DFT results

MgHgSe2 (space group P-4m2) by PET-MAD-S 1.6 (machine-learned potential) => volume per atom 28 A^3/atom
monoclinic Al4As3P (space group C2/m) by r2SCAN => Al–neighbour distance averaged over the 6 closest atoms 2.604 Å
rock-salt PbSe (space group Fm-3m), -3.6% uniaxial strain along [111] by r2SCAN (remark: without LO-TO splitting) => top zone-centre optical mode 52 cm^-1; vs experimental value: unstrained PbSe (Fm-3m): zone-centre TO phonon 44 cm⁻¹ (300 K)
cubic HgTl (space group Pm-3m) by PBEsol => volume per atom 26 A^3/atom; vs experimental value: volume 25.64 Å³/atom (diffraction)
cubic AlMg2NbO6 (space group Fm-3m) by AM05 (remark: doubtful) => directional harmonic mean hole mass ⟨1/mh*⟩⁻¹ 1.424 m₀
L21 AlMnRh2 by HSE06 => calculated bandgap energy 0.0 eV
rhombohedral Mn3Nb2Si (space group R-3m) by r2SCAN => cell parameter a 4.880 Å, lattice parameter c 11.89 Å, density 7.694 g/cm3, average nearest-neighbor distance ⟨dNN⟩ 2.572 Å
monoclinic C4Ca3Co (space group C2/m) by PBEsol => DOS within ~0.2 eV of EF 0.306 states/eV per atom
monoclinic GaInN4Sc2 (space group P2/m) by PBEsol => average distance from the Ga site to its 6 nearest neighbors 2.209 Å
3R-NbS2 by HSE06+D3(BJ) => DOS within ~0.2 eV of EF 0.690 states/eV per atom, average vF 3.043 10⁵ m/s
tetragonal Ba2IrO4 (space group I4/mmm), uniaxial [110] strain of -0.5% by HSE06 => calculated bandgap energy 0.0 eV; vs experimental value: Ba2IrO4 (I4/mmm): band gap 0.11 eV (film, 295 K, optical absorption edge)
Ga2Te3 (space group Cm) by PBEsol => cell parameter a 7.249 Å, lattice constant b 12.44 Å, lattice parameter c 4.141 Å, density 5.657 g/cm3, average nearest-neighbor distance ⟨dNN⟩ 2.597 Å, Ga–neighbour distance averaged over the 4 closest atoms 2.640 Å; vs experimental value: Ga2Te3 (sphalerite, F-43m): density 5.75 g/cm³
orthorhombic Rh5W3 (space group Amm2) by HISS+SOC => DOS within ~0.4 eV of EF 0.499 states/eV per atom
InGaAl2N4 (space group C2/m), at 4 GPa by PBEsol => lowest zone-center optical phonon frequency (negative if imaginary) 148.3 cm^-1
tetragonal CrCu2S4 (space group P-42m), -1% (001) biaxial strain by rVV10 => calculated smallest direct gap 0.371 eV
trigonal Ba3Fe2O9Pb (space group P-3m1) by PBEsol (remark: not the ground state) => cell parameter a 5.682 Å, lattice parameter c 7.015 Å, density 7.407 g/cm3, average nearest-neighbor distance ⟨dNN⟩ 2.104 Å
hexagonal Hf2NZn (space group P6_3/mmc) by PBEsol => lowest zone-center optical phonon frequency (negative if imaginary) 47.72 cm^-1
triclinic S2Se2TeTi (space group P-1), +3.6% (100) biaxial strain, out-of-plane dimension fixed by HSE06+D3(BJ) => calculated smallest direct gap 0.533 eV, elastic strain energy 18.46 meV atom⁻¹, average in-plane stress (σxx + σyy)/2 (tensile > 0) 3.371 GPa
tetragonal BiBr2Sr2 (space group I4/mmm) by GAM => volume per atom 39 A^3/atom
Na2Ga2O2SSe (space group Pm), -1% biaxial strain in the (001) plane by PBEsol (remark: without LO-TO splitting) => top zone-centre optical mode 693 cm^-1
tetragonal O4VY (space group I4_1/amd), at 3 GPa by rev-vdW-DF2 => volume per atom 13 A^3/atom; vs experimental value: O4VY (I41/amd) at ambient pressure: volume 13.28 Å³/atom (diffraction)
Sr4CdS5 (space group I4/mmm) by r2SCAN => density 3.946 g/cm3, average nearest-neighbor distance ⟨dNN⟩ 2.872 Å, cell parameter a 4.219 Å, lattice parameter c 29.47 Å, average distance from the Cd site to its 6 nearest neighbors 2.912 Å
trigonal Be4CdMgTe6 (space group P3m1) by PBEsol => volume per atom 26 A^3/atom
NbRhIr2 (space group P4/mmm) by PBEsol => elastic modulus C13 229.4 GPa, elastic modulus C33 516.7 GPa, elastic modulus C44 246.1 GPa, unscreened plasma energy averaged over polarisation directions 5.665 eV, unscreened plasma energy in the basal plane 5.786 eV, c-axis Drude plasma frequency 5.416 eV
triclinic Ga2SSeTe2Zn (space group P1), -1.6% (100) biaxial strain by PET-MAD-S 1.6 (machine-learned potential) => elastic strain energy 3.392 meV atom⁻¹, average in-plane stress (σxx + σyy)/2 (tensile > 0) -1.287 GPa
antiperovskite AlCSc3 by LDA (remark: doubtful: the average over energy may be far from the value at the Fermi level itself, and can even change the other way) => DOS within ~0.4 eV of EF 0.486 states/eV per atom
hexagonal S2SnZn (space group P6_3mc) by rVV10 => electron effective mass m* 0.33 m₀
trigonal CaO6PtRh (space group P312) by PBEsol => ΔHf -1.2 eV/atom
monoclinic Cd3STe4Zn2 (space group Cm), -1.2% (010) biaxial strain by r2SCAN+SOC => calculated smallest direct gap 1.080 eV
tetragonal AsFrNa2S4 (space group I-42m) by PET-MAD-S 1.6 (machine-learned potential) => volume per atom 30 A^3/atom
tetragonal AlAs4Ga2In (space group I-4) by HSE06 => calculated bandgap energy 1.4 eV
monoclinic NaPSe3 (space group C2/m) by HSE06 => ΔHf -0.5 eV/atom